Relaxed structures from a DFT study of K on B's site in BN (P63/mmc)

They can include metastable forms and reference structures, such as a clean host or a free molecule. Learned potentials proposed many of the starting structures, and made any amorphous part.

A periodic cell (B99KN100, charge +1, atomic moments summing to 2.2 μB), relaxed in r2SCAN+rVV10:
200
Lattice="12.5026 0 0 6.2513 10.8276 0 0 0 13.0573" pbc="T T T"
N 1.435 0.618 1.015
N 11.086 0.631 1.012
N 12.501 3.088 1.07
B 2.542 1.449 1.333
B 9.963 1.449 1.335
B 13.777 3.636 1.349
B 7.52 10.069 1.32
B 17.486 10.073 1.31
B 11.228 3.638 1.361
N 6.25 9.391 1.444
N 3.772 0.717 1.531
N 8.731 0.718 1.512
N 2.5 2.885 1.464
N 10.004 2.884 1.479
N 11.245 5.071 1.549
N 13.759 5.071 1.528
N 8.767 9.368 1.527
N 16.239 9.369 1.489
B 14.992 10.1 1.538
B 5.011 1.447 1.622
B 7.492 1.447 1.614
N 5.001 2.889 1.642
N 7.502 2.889 1.648
B 3.754 3.61 1.597
B 8.749 3.611 1.616
N 3.752 5.052 1.629
B 9.995 5.781 1.639
B 12.502 5.785 1.572
B 15.011 5.781 1.6
N 5.002 7.22 1.621
N 7.499 7.221 1.647
N 15.003 7.219 1.63
B 6.251 7.94 1.59
B 8.754 7.931 1.624
B 13.752 7.94 1.641
B 16.251 7.931 1.584
N 13.751 9.383 1.637
B 10.014 10.099 1.568
N 6.252 0.721 1.66
B 6.251 3.613 1.664
N 6.251 5.054 1.676
N 8.751 5.052 1.661
B 5.003 5.775 1.651
B 7.499 5.775 1.671
N 10.003 7.219 1.676
N 12.503 7.221 1.654
B 11.253 7.94 1.666
N 11.256 9.382 1.662
B 12.503 10.105 1.655
K 12.504 1.385 2.934
B 6.252 0.722 4.898
N 4.998 1.443 4.919
N 7.506 1.443 4.91
B 5.001 2.887 4.927
B 7.503 2.887 4.916
N 6.252 3.609 4.893
N 8.757 3.608 4.949
B 3.751 5.053 4.936
B 6.252 5.054 4.899
B 8.754 5.054 4.92
N 5.001 5.776 4.907
N 7.503 5.776 4.894
N 10.005 5.773 4.918
N 15.001 5.773 4.934
B 5.001 7.22 4.934
B 7.503 7.22 4.926
B 10.004 7.22 4.903
B 12.504 7.219 4.911
B 15.003 7.219 4.915
N 8.751 7.945 4.92
N 11.253 7.941 4.894
N 13.754 7.941 4.9
N 16.255 7.944 4.932
B 11.254 9.384 4.905
B 13.753 9.384 4.905
N 12.503 10.106 4.888
B 3.752 0.721 5.003
B 8.752 0.721 4.991
N 3.748 3.607 4.966
B 11.254 5.055 4.999
B 13.753 5.055 5.008
N 12.503 5.773 4.963
N 6.252 7.946 4.964
B 8.754 9.385 5.002
B 16.252 9.385 5.003
N 10.001 10.108 4.959
N 15.006 10.107 4.953
N 2.497 1.443 5.14
N 10.007 1.443 5.125
B 2.505 2.891 5.099
B 9.999 2.891 5.085
N 11.256 3.607 5.129
N 13.75 3.607 5.137
B 6.252 9.38 5.098
N 7.501 10.112 5.137
N 17.505 10.112 5.136
B 1.263 0.717 5.325
B 11.24 0.717 5.319
B 12.503 2.902 5.315
N 12.502 1.445 5.454
N 3.752 0.721 8.2
N 6.252 0.723 8.162
N 8.752 0.722 8.196
B 2.504 1.443 8.241
B 5.002 1.444 8.181
B 7.502 1.444 8.177
B 10.001 1.444 8.236
N 2.502 2.888 8.231
N 5.002 2.888 8.178
N 7.502 2.888 8.17
N 10.003 2.888 8.223
B 3.752 3.611 8.2
B 6.252 3.61 8.17
B 8.752 3.609 8.191
B 11.252 3.61 8.244
B 13.755 3.611 8.247
N 3.752 5.054 8.185
N 6.252 5.054 8.168
N 8.753 5.053 8.177
N 11.254 5.053 8.211
N 13.755 5.054 8.214
B 5.002 5.776 8.177
B 7.503 5.775 8.172
B 10.004 5.774 8.188
B 12.504 5.776 8.204
B 15.004 5.776 8.194
N 5.002 7.219 8.183
N 7.503 7.218 8.176
N 10.004 7.218 8.17
N 12.504 7.218 8.177
N 15.004 7.219 8.179
B 6.253 7.94 8.195
B 8.754 7.939 8.182
B 11.254 7.94 8.171
B 13.754 7.941 8.175
B 16.254 7.941 8.189
N 6.252 9.384 8.225
N 8.754 9.383 8.2
N 11.254 9.383 8.165
N 13.753 9.384 8.167
N 16.254 9.385 8.203
B 7.504 10.104 8.238
B 10.004 10.105 8.191
B 12.503 10.106 8.165
B 15.002 10.106 8.191
B 17.504 10.104 8.238
N 1.253 0.721 8.26
N 11.252 0.721 8.259
B 12.504 1.443 8.274
N 12.504 2.889 8.266
B 1.252 0.722 11.31
B 11.256 0.723 11.316
N 2.505 1.444 11.313
N 10.001 1.444 11.324
N 12.504 1.443 11.28
B 2.503 2.888 11.334
B 10.004 2.888 11.344
B 12.504 2.887 11.321
N 11.252 3.61 11.33
N 13.756 3.61 11.327
B 6.254 9.382 11.326
N 7.503 10.102 11.31
N 17.505 10.103 11.316
B 3.753 0.722 11.365
B 6.253 0.722 11.412
B 8.753 0.722 11.367
N 5.003 1.443 11.401
N 7.503 1.443 11.404
B 5.003 2.887 11.402
B 7.503 2.887 11.407
N 3.753 3.609 11.384
N 6.253 3.608 11.425
N 8.753 3.609 11.396
B 3.752 5.053 11.399
B 6.253 5.053 11.422
B 8.754 5.053 11.413
B 11.254 5.052 11.383
B 13.755 5.052 11.373
N 5.003 5.774 11.418
N 7.503 5.774 11.427
N 10.003 5.774 11.418
N 12.504 5.774 11.402
N 15.005 5.775 11.401
B 5.002 7.218 11.394
B 7.504 7.217 11.402
B 10.004 7.218 11.423
B 12.504 7.218 11.425
B 15.005 7.218 11.407
N 6.253 7.939 11.379
N 8.753 7.939 11.406
N 11.254 7.94 11.437
N 13.755 7.94 11.427
N 16.255 7.939 11.391
B 8.753 9.383 11.364
B 11.254 9.383 11.422
B 13.754 9.383 11.416
B 16.255 9.383 11.359
N 10.003 10.105 11.39
N 12.504 10.105 11.429
N 15.005 10.105 11.385

A periodic cell (B47KN48, charge +1, net moment 3 μB), relaxed in HSE06 with forces of up to 0.12 eV/Å left:
96
Lattice="3.7508 -6.4965 6.5286 -7.5016 0 6.5286 -5.001 -8.662 0" pbc="T T T"
N -3.52 -8.068 1.054
B -1.269 -0.767 1.327
B -3.722 -5.016 1.385
N 0 -1.441 1.443
N -2.505 -5.777 1.501
N -3.749 -3.589 1.537
N -2.519 -1.455 1.505
B -1.247 -5.052 1.619
N -1.251 -3.609 1.603
B -2.497 -2.888 1.554
B 0.001 -2.892 1.585
K -4.999 -7.257 2.893
B -3.754 -12.268 4.843
N -2.505 -11.542 4.828
N 1.245 -5.048 4.8
N -5.005 -11.543 4.92
B -2.5 -10.105 4.929
N -8.749 -9.383 4.91
N -1.252 -9.382 4.907
B -8.752 -7.94 4.918
N -0.004 -7.218 4.871
B -0.002 -5.773 4.864
N -1.256 -5.053 4.932
B -6.249 -3.608 4.945
B -1.253 -3.608 4.933
N -4.999 -2.89 4.921
N -2.502 -2.886 4.946
B -5.001 -1.444 4.859
B -7.506 -10.105 4.976
B -5.003 -10.108 5.045
B -1.249 -7.941 4.954
B -7.503 -5.773 5.025
B -3.752 -3.607 4.983
N -6.252 -9.379 5.092
N -3.752 -9.378 5.074
N -7.496 -7.22 5.065
N -2.505 -7.22 5.092
B -2.498 -5.772 5.058
N -6.247 -5.056 5.079
N -3.754 -5.056 5.099
B -6.264 -7.946 5.26
B -3.739 -7.947 5.265
B -5.002 -5.761 5.264
N -5.002 -7.218 5.397
N -2.727 -14.551 7.584
N -1.26 -12.032 7.617
B -3.817 -13.699 7.895
B -2.542 -11.501 7.929
B -11.226 -9.441 7.869
B -9.94 -7.211 7.907
N -3.755 -12.268 8.039
N -9.982 -10.131 8.069
N -2.517 -10.077 8.104
B -8.738 -9.394 8.127
B -1.257 -9.371 8.111
N -8.722 -7.947 8.106
B -0.017 -7.22 8.086
N -0.036 -5.777 8.07
N -6.255 -12.271 8.194
B -7.504 -11.552 8.213
B -5.011 -11.546 8.171
N -7.499 -10.11 8.212
N -5.003 -10.106 8.222
B -6.253 -9.386 8.242
B -3.767 -9.367 8.203
N -1.257 -7.938 8.17
B -7.486 -7.216 8.206
B -2.506 -7.215 8.224
N -7.505 -5.774 8.21
N -2.513 -5.777 8.223
B -6.256 -5.05 8.231
B -3.757 -5.053 8.244
B -1.275 -5.049 8.169
N -6.256 -3.608 8.178
N -3.75 -3.614 8.213
B -4.996 -2.905 8.161
N -6.248 -7.943 8.258
N -3.757 -7.931 8.251
B -5.005 -7.212 8.268
N -5.008 -5.77 8.257
B -7.5 -14.435 11.324
N -8.751 -13.713 11.301
N -6.242 -13.714 11.341
B -8.752 -12.27 11.335
N -7.498 -11.548 11.334
B -3.749 -7.941 11.329
N -5.001 -7.22 11.314
N -2.497 -7.221 11.32
B -5.001 -5.772 11.322
B -6.248 -12.272 11.357
N -4.994 -11.551 11.422
B -7.5 -10.107 11.371
B -4.999 -10.106 11.388
N -6.25 -9.385 11.367
N -3.746 -9.388 11.387
B -6.251 -7.94 11.353

A periodic cell (B47KN48, charge +1, net moment 1 μB), relaxed in HSE06:
96
Lattice="3.7508 -6.4965 6.5286 -7.5016 0 6.5286 -5.001 -8.662 0" pbc="T T T"
N -3.523 -8.053 1.052
B -1.267 -0.762 1.321
B -3.717 -5.028 1.357
N 0 -1.435 1.439
N -2.496 -5.774 1.483
N -3.752 -3.597 1.531
N -2.519 -1.454 1.506
B -1.242 -5.047 1.61
N -1.248 -3.605 1.6
B -2.498 -2.89 1.554
B 0.002 -2.885 1.582
K -4.997 -7.289 2.944
B -3.754 -12.267 4.834
N -2.506 -11.54 4.816
N 1.245 -5.048 4.795
N -5.005 -11.542 4.916
B -2.501 -10.104 4.925
N -8.749 -9.382 4.911
N -1.253 -9.381 4.903
B -8.75 -7.94 4.92
N -0.005 -7.217 4.87
B -0.002 -5.773 4.862
N -1.256 -5.052 4.932
B -1.253 -3.607 4.931
N -4.999 -2.89 4.924
N -2.503 -2.885 4.947
B -5.001 -1.444 4.86
B -7.505 -10.104 4.981
B -1.25 -7.941 4.956
B -7.504 -5.772 5.033
B -6.249 -3.609 4.951
B -3.753 -3.608 4.988
B -5.003 -10.108 5.051
N -6.252 -9.377 5.104
N -3.753 -9.376 5.083
N -7.494 -7.22 5.075
N -2.506 -7.22 5.104
B -2.498 -5.772 5.067
N -6.246 -5.057 5.091
N -3.755 -5.056 5.112
B -6.265 -7.945 5.287
B -3.74 -7.947 5.291
B -5.002 -5.762 5.288
N -5.002 -7.218 5.436
N -2.723 -14.542 7.582
N -1.258 -12.05 7.621
B -3.82 -13.7 7.88
B -2.546 -11.518 7.902
B -11.23 -9.43 7.862
B -9.935 -7.205 7.892
N -3.764 -12.271 8.019
N -9.984 -10.121 8.068
N -2.514 -10.091 8.1
B -8.737 -9.39 8.125
B -1.258 -9.376 8.108
N -8.72 -7.944 8.102
B -0.019 -7.222 8.085
N -0.038 -5.779 8.064
N -6.258 -12.272 8.187
B -7.505 -11.55 8.21
B -5.016 -11.546 8.159
N -7.499 -10.108 8.211
N -5.005 -10.107 8.22
B -6.253 -9.384 8.244
B -3.763 -9.376 8.207
N -1.26 -7.942 8.173
B -7.484 -7.212 8.208
B -2.508 -7.217 8.227
N -7.503 -5.77 8.21
N -2.514 -5.776 8.223
B -3.759 -5.051 8.245
B -6.254 -5.047 8.233
B -1.276 -5.05 8.166
N -6.255 -3.604 8.179
N -3.752 -3.611 8.212
B -4.997 -2.898 8.162
N -6.248 -7.94 8.265
N -3.755 -7.938 8.259
B -5.002 -7.214 8.275
N -5.008 -5.771 8.262
B -7.5 -14.435 11.319
N -8.75 -13.712 11.297
N -6.241 -13.714 11.335
B -8.753 -12.269 11.324
B -6.248 -12.271 11.349
N -7.497 -11.547 11.322
B -3.749 -7.942 11.327
N -5.001 -7.22 11.312
N -2.497 -7.221 11.318
B -5.001 -5.772 11.316
N -4.994 -11.552 11.419
B -7.501 -10.106 11.364
B -4.998 -10.106 11.386
N -6.249 -9.384 11.364
N -3.745 -9.388 11.387
B -6.252 -7.94 11.351

A periodic cell (B47KN48, net moment 2 μB), relaxed in HSE06 with forces of up to 0.23 eV/Å left:
96
Lattice="3.7508 -6.4965 6.5286 -7.5016 0 6.5286 -5.001 -8.662 0" pbc="T T T"
N -3.591 -8.012 1.063
B -1.27 -0.733 1.242
N -2.491 -5.768 1.44
B -3.751 -5.048 1.391
N -0.001 -1.433 1.357
N -3.751 -3.598 1.533
B -2.505 -2.885 1.517
B -0.002 -2.874 1.523
B -1.251 -5.045 1.566
N -1.249 -3.6 1.552
K -5.024 -7.485 3.016
N -2.505 -11.54 4.846
N 1.243 -5.045 4.788
B -3.753 -12.265 4.853
N -5.005 -11.538 4.935
N -8.748 -9.381 4.921
N -1.252 -9.38 4.923
B -8.751 -7.938 4.935
N -0.006 -7.216 4.864
B -0.003 -5.77 4.858
N -1.257 -5.049 4.932
B -6.249 -3.608 4.94
B -1.253 -3.604 4.941
N -4.999 -2.888 4.919
B -5.001 -1.442 4.858
B -7.505 -10.102 5.005
B -2.499 -10.104 4.965
B -1.25 -7.94 4.971
B -7.502 -5.77 5.038
B -3.753 -3.605 4.991
N -2.502 -2.882 4.96
B -5.002 -10.107 5.096
N -6.252 -9.376 5.149
N -3.752 -9.375 5.131
N -7.496 -7.217 5.101
N -2.503 -7.217 5.13
B -2.498 -5.769 5.078
N -6.246 -5.053 5.092
N -3.753 -5.051 5.121
B -6.265 -7.939 5.323
B -3.738 -7.941 5.325
B -5.001 -5.759 5.283
N -5.001 -7.21 5.463
N -2.66 -14.504 7.562
B -3.79 -13.706 7.836
N -1.256 -12.161 7.807
B -11.232 -9.398 7.801
B -2.508 -11.542 7.946
B -9.968 -7.209 7.865
N -3.766 -12.268 7.982
N -9.988 -10.115 8.032
N 1.234 -7.945 7.978
N -0.03 -5.775 8.032
B -5.005 -11.549 8.136
N -2.51 -10.094 8.125
B -8.745 -9.382 8.11
B -1.254 -9.383 8.12
N -8.73 -7.939 8.09
B -0.012 -7.217 8.053
B -4.999 -2.886 8.141
N -6.257 -12.268 8.171
B -7.504 -11.546 8.206
N -7.5 -10.104 8.211
N -5.004 -10.105 8.225
B -3.753 -9.381 8.221
N -1.256 -7.938 8.169
B -7.496 -7.211 8.202
B -2.501 -7.216 8.234
N -7.503 -5.767 8.191
N -2.51 -5.773 8.227
B -6.257 -5.041 8.223
B -1.265 -5.049 8.152
N -6.256 -3.598 8.151
N -3.752 -3.606 8.211
B -6.252 -9.383 8.251
N -6.25 -7.937 8.274
N -3.753 -7.936 8.274
B -5.002 -7.211 8.285
N -5.008 -5.766 8.271
B -3.756 -5.048 8.253
B -7.501 -14.433 11.32
N -8.751 -13.711 11.277
N -6.24 -13.713 11.336
B -8.752 -12.271 11.338
N -7.498 -11.547 11.338
B -6.252 -7.939 11.341
B -3.749 -7.94 11.314
N -5.001 -7.219 11.296
N -2.496 -7.22 11.309
B -5 -5.769 11.315
B -6.247 -12.271 11.358
N -4.992 -11.551 11.414
B -7.501 -10.106 11.376
B -4.997 -10.106 11.374
N -6.249 -9.384 11.355
N -3.745 -9.388 11.37

A periodic cell (B47KN48, charge -1, net moment 1 μB), relaxed in HSE06 with forces of up to 0.10 eV/Å left:
96
Lattice="3.7508 -6.4965 6.5286 -7.5016 0 6.5286 -5.001 -8.662 0" pbc="T T T"
N -2.493 -5.824 1.227
N 0.043 -1.434 1.217
B -3.769 -5.088 1.308
B -1.232 -0.696 1.292
N -3.741 -3.622 1.471
N -1.243 -3.618 1.454
B -2.496 -2.893 1.453
N -2.489 -1.45 1.461
K -4.346 -7.619 2.839
N -4.986 -2.912 4.844
B -3.742 -12.285 4.914
N -2.499 -11.557 4.901
B -7.502 -10.116 4.941
N -8.741 -9.398 4.895
B -8.749 -7.944 4.891
N 0.006 -7.233 4.909
B -7.489 -5.789 4.905
B 0.012 -5.787 4.91
N 1.252 -5.063 4.868
B -6.238 -3.627 4.852
B -3.744 -3.624 4.925
B -1.245 -3.621 4.939
N -2.493 -2.901 4.922
B -5.005 -1.457 4.854
N -4.997 -11.558 4.95
B -2.489 -10.127 5
N -1.243 -9.398 4.954
B -1.234 -7.959 5.007
N -7.478 -7.232 4.951
N -6.234 -5.072 4.968
N -1.246 -5.067 4.952
B -4.997 -10.124 5.065
N -6.242 -9.394 5.05
N -3.744 -9.395 5.138
B -6.253 -7.952 5.134
N -2.491 -7.235 5.146
B -4.997 -5.78 5.142
B -2.487 -5.786 5.069
N -3.741 -5.072 5.05
B -3.734 -7.959 5.302
N -4.996 -7.229 5.302
N -10.971 -8.107 6.984
B -11.152 -9.435 7.511
B -9.915 -7.285 7.519
N -2.591 -14.453 7.868
N -1.284 -12.195 7.89
B -3.761 -13.713 8.032
B -2.508 -11.549 8.044
N -9.974 -10.133 8.003
N -8.722 -7.958 8.014
B -8.761 -5.073 7.959
B -7.492 -2.876 7.952
N -3.772 -12.263 8.106
B -8.73 -9.402 8.069
B -1.241 -9.397 8.119
B 0.013 -7.223 8.11
N -7.505 -5.782 8.105
N -0.018 -5.782 8.142
N -6.25 -3.611 8.095
B -4.993 -2.901 8.144
N -6.257 -12.278 8.234
B -7.5 -11.56 8.249
B -5.005 -11.553 8.204
N -7.493 -10.116 8.223
N -5.002 -10.104 8.242
N -2.506 -10.093 8.156
B -3.748 -9.383 8.236
N -1.239 -7.95 8.186
B -7.493 -7.225 8.155
B -6.258 -5.053 8.174
B -1.255 -5.062 8.23
B -6.247 -9.388 8.255
N -6.246 -7.943 8.262
N -3.748 -7.939 8.267
B -4.998 -7.217 8.282
B -2.488 -7.225 8.258
N -5.008 -5.774 8.266
N -2.504 -5.784 8.259
B -3.75 -5.062 8.282
N -3.749 -3.621 8.251
N -4.979 -11.564 11.33
B -4.986 -10.124 11.323
N -3.736 -9.409 11.312
N -6.221 -13.716 11.425
B -6.236 -12.297 11.371
N -7.492 -11.565 11.397
B -7.489 -10.13 11.402
N -6.241 -9.4 11.352
B -6.234 -7.954 11.386
B -3.729 -7.955 11.361
N -2.493 -7.256 11.421
N -4.992 -7.233 11.387
N -8.75 -13.725 11.53
B -8.745 -12.307 11.464
B -4.976 -5.776 11.454
B -7.474 -14.461 11.918

A periodic cell (B47KN48, charge -2), relaxed in HSE06:
96
Lattice="3.7508 -6.4965 6.5286 -7.5016 0 6.5286 -5.001 -8.662 0" pbc="T T T"
K -4.613 -6.987 0.576
N -3.759 -3.613 1.732
N -1.262 -3.621 1.728
B -2.515 -2.894 1.7
B -0.008 -2.876 1.737
N -2.523 -1.47 1.684
B -1.284 -5.069 1.8
N -6.339 -7.988 1.907
N 0.011 -1.444 1.909
B -1.282 -0.696 1.855
B -3.702 -9.417 2.115
N -2.522 -5.79 2.085
B -2.441 -7.278 2.223
B -3.778 -4.979 2.229
N -3.514 -8.104 2.674
N -5.032 -5.49 2.68
B -3.775 -7.954 4.295
B -5.033 -5.775 4.293
N -5.029 -7.226 4.646
N -2.507 -11.559 4.795
B -2.531 -10.098 4.821
N -3.767 -9.408 4.803
N -1.266 -9.38 4.823
B -8.75 -7.936 4.843
B -6.227 -7.92 4.799
N -2.501 -7.206 4.786
N 1.246 -5.054 4.82
N -6.292 -5.042 4.802
N -3.747 -5.047 4.793
B -5.003 -1.452 4.826
B -3.765 -12.272 4.858
B -7.497 -10.103 4.934
B -5.004 -10.102 4.903
N -8.763 -9.383 4.875
N -6.26 -9.387 4.922
B -1.282 -7.921 4.862
N -7.521 -7.214 4.885
N -0.007 -7.213 4.913
B -7.512 -5.769 4.867
B -2.52 -5.778 4.881
B -0.012 -5.772 4.925
B -6.27 -3.624 4.854
B -3.754 -3.631 4.887
N -5.013 -2.888 4.852
N -5.003 -11.558 4.969
N -1.25 -5.051 4.995
B -1.256 -3.611 4.99
N -2.506 -2.887 4.977
N -6.262 -7.95 8.043
N -3.769 -7.945 8.011
B -5.016 -7.225 7.994
B -2.516 -7.231 8.016
N -5.028 -5.782 8.019
N -2.526 -5.786 8.026
B -3.774 -5.067 8.004
N -3.76 -3.623 8.034
N -6.256 -12.281 8.12
B -7.504 -11.562 8.065
N -7.508 -10.118 8.089
N -5.011 -10.115 8.121
B -6.257 -9.395 8.068
B -3.763 -9.387 8.081
N -1.266 -7.95 8.072
B -7.51 -7.228 8.129
B -6.278 -5.059 8.089
B -1.269 -5.068 8.106
B -5.01 -2.9 8.105
B -4.988 -11.564 8.213
N -9.997 -10.131 8.217
N -2.521 -10.095 8.203
B -8.755 -9.397 8.19
B -1.263 -9.387 8.183
B -0.01 -7.226 8.152
N -7.528 -5.784 8.173
N -0.042 -5.783 8.195
N -6.265 -3.617 8.15
N -8.743 -7.95 8.254
B -3.75 -13.755 8.376
N -3.748 -12.262 8.43
B -2.508 -11.49 8.641
B -7.506 -14.444 11.142
N -8.766 -13.716 11.069
B -8.771 -12.262 11.163
B -5.022 -5.777 11.209
N -6.271 -13.712 11.281
B -6.264 -12.264 11.313
N -7.521 -11.546 11.271
B -3.764 -7.941 11.32
N -5.013 -7.215 11.299
N -2.511 -7.217 11.261
N -5.031 -11.541 11.43
B -7.527 -10.092 11.353
B -5.021 -10.1 11.421
N -6.271 -9.377 11.402
N -3.772 -9.373 11.42
B -6.27 -7.933 11.396

A periodic cell (B47KN48, charge -1, net moment 1 μB), relaxed in HSE06 with forces of up to 0.11 eV/Å left:
96
Lattice="3.7508 -6.4965 6.5286 -7.5016 0 6.5286 -5.001 -8.662 0" pbc="T T T"
K -4.622 -7.006 0.515
N -1.259 -3.63 1.74
B -2.504 -2.902 1.73
N -2.507 -1.461 1.719
B -1.286 -5.081 1.792
N -3.754 -3.604 1.775
B -0.003 -2.9 1.75
N 0.024 -1.461 1.941
B -1.242 -0.769 1.926
N -6.419 -8.034 1.962
B -3.687 -9.423 2.117
N -2.533 -5.799 2.051
B -2.454 -7.279 2.199
B -3.778 -4.995 2.209
N -3.563 -8.092 2.621
N -5.042 -5.548 2.616
B -3.776 -7.96 4.296
B -5.036 -5.778 4.294
N -5.033 -7.23 4.632
B -3.761 -12.274 4.847
N -2.505 -11.561 4.782
B -2.526 -10.102 4.81
N -3.765 -9.41 4.787
N -1.264 -9.382 4.815
B -6.229 -7.923 4.829
B -1.28 -7.925 4.843
N -2.502 -7.209 4.751
B -2.519 -5.78 4.849
N 1.249 -5.057 4.812
N -6.29 -5.043 4.779
N -3.749 -5.049 4.753
B -6.268 -3.622 4.843
N -5.012 -2.888 4.845
B -5.002 -1.453 4.827
B -7.498 -10.107 4.948
B -5.001 -10.106 4.907
N -8.761 -9.384 4.885
N -6.258 -9.388 4.934
B -8.752 -7.939 4.856
N -7.52 -7.215 4.894
N -0.007 -7.216 4.904
B -7.511 -5.768 4.867
B -0.011 -5.775 4.908
B -3.755 -3.631 4.872
N -5.001 -11.561 4.966
N -1.251 -5.054 4.976
B -1.255 -3.614 4.982
N -2.506 -2.89 4.973
N -6.262 -7.948 8.047
N -3.761 -7.938 8.017
B -5.014 -7.222 7.997
B -2.508 -7.226 8.024
N -5.021 -5.781 8.014
N -2.515 -5.782 8.021
B -3.768 -5.063 7.999
N -3.759 -3.621 8.028
N -6.253 -12.272 8.115
B -7.508 -11.557 8.06
N -7.507 -10.116 8.09
N -5.008 -10.104 8.119
B -6.259 -9.389 8.069
B -3.759 -9.375 8.092
N -1.249 -7.938 8.094
B -7.51 -7.228 8.14
B -6.274 -5.066 8.085
B -1.27 -5.053 8.1
N -6.265 -3.624 8.146
B -5.009 -2.905 8.106
B -5.001 -11.542 8.213
N -9.995 -10.137 8.228
N -2.515 -10.084 8.224
B -8.753 -9.398 8.201
B -1.256 -9.378 8.213
B 0 -7.217 8.178
N -7.529 -5.785 8.169
N -0.024 -5.768 8.207
N -8.745 -7.953 8.274
B -3.792 -13.683 8.43
N -3.752 -12.241 8.441
B -2.5 -11.476 8.635
N -8.764 -13.718 11.04
B -7.503 -14.447 11.12
B -8.769 -12.263 11.138
B -5.02 -5.78 11.186
N -6.27 -13.714 11.276
B -6.262 -12.265 11.308
N -7.519 -11.55 11.263
B -7.524 -10.095 11.347
B -3.762 -7.943 11.311
N -5.011 -7.216 11.294
N -2.509 -7.218 11.253
N -5.028 -11.542 11.426
B -5.019 -10.1 11.417
N -6.269 -9.379 11.401
N -3.769 -9.375 11.414
B -6.269 -7.935 11.386

A periodic cell (B47KN48, charge +2), relaxed in HSE06 with forces of up to 0.11 eV/Å left:
96
Lattice="3.7508 -6.4965 6.5286 -7.5016 0 6.5286 -5.001 -8.662 0" pbc="T T T"
B -1.259 -5.064 1.708
N -1.255 -3.621 1.705
B -0.001 -2.902 1.679
N -3.756 -3.603 1.797
B -2.49 -2.891 1.755
N 0.008 -1.456 1.802
N -2.5 -1.442 1.756
B -3.737 -9.434 1.917
N -2.519 -5.793 1.857
B -1.227 -0.738 1.892
N -6.371 -7.997 2.048
B -2.474 -7.227 1.973
B -3.743 -5.048 1.971
N -5.042 -5.579 2.246
N -3.576 -8.079 2.317
B -3.755 -12.271 4.747
N -2.498 -11.555 4.69
N 1.252 -5.054 4.673
B -8.756 -7.94 4.832
B 0.001 -5.777 4.833
B -5.003 -1.443 4.811
N -4.997 -11.554 4.9
B -7.505 -10.105 4.95
B -2.502 -10.111 4.871
N -8.757 -9.382 4.871
N -1.252 -9.388 4.872
B -1.248 -7.943 4.929
N 0.002 -7.218 4.855
B -7.51 -5.775 4.941
N -1.246 -5.055 4.934
B -6.258 -3.607 4.921
B -1.251 -3.611 4.936
N -5.007 -2.882 4.912
B -5 -10.109 4.977
N -6.253 -9.386 4.998
N -3.747 -9.396 5.001
B -6.257 -7.94 5.003
B -3.755 -7.947 5.015
N -7.514 -7.218 4.955
N -2.497 -7.222 5.007
B -5.005 -5.777 5.017
B -2.5 -5.775 4.998
N -6.26 -5.05 5
N -3.75 -5.051 5.013
B -3.754 -3.608 4.969
N -2.501 -2.888 4.96
N -5.003 -7.221 5.056
K -0.979 -13.671 6.761
N -5.011 -5.774 8.035
N -2.497 -5.775 8.042
B -3.753 -5.058 8.025
N -3.755 -3.614 8.04
N -6.257 -12.265 8.084
B -7.509 -11.55 8.058
N -7.509 -10.105 8.096
N -5.011 -10.098 8.14
B -6.258 -9.377 8.103
N -6.256 -7.938 8.099
N -3.753 -7.935 8.094
B -5.004 -7.217 8.063
B -2.501 -7.216 8.082
N -7.516 -5.78 8.149
B -6.26 -5.059 8.081
B -1.251 -5.045 8.097
N -6.258 -3.616 8.119
B -5.003 -2.909 8.116
B -5.017 -11.535 8.157
N -9.995 -10.124 8.214
N -2.51 -10.084 8.25
B -8.746 -9.393 8.199
B -3.769 -9.371 8.163
B -1.253 -9.372 8.249
N -1.246 -7.938 8.153
B -7.498 -7.218 8.166
B 0.004 -7.213 8.215
N -0.001 -5.772 8.209
N -3.766 -12.254 8.286
N -8.747 -7.95 8.273
B -3.766 -13.682 8.378
B -2.545 -11.521 8.42
N -3.756 -5.051 10.822
B -7.492 -14.445 10.959
B -8.759 -12.257 10.988
B -5.014 -5.779 11.005
N -6.259 -13.717 11.177
B -6.25 -12.269 11.223
N -7.509 -11.552 11.171
B -3.755 -7.944 11.223
N -5.002 -7.213 11.177
N -2.503 -7.213 11.166
B -7.506 -10.106 11.316
N -6.255 -9.383 11.348
B -6.253 -7.939 11.313
N -5.01 -11.55 11.376
B -5.006 -10.105 11.367
N -3.756 -9.378 11.369
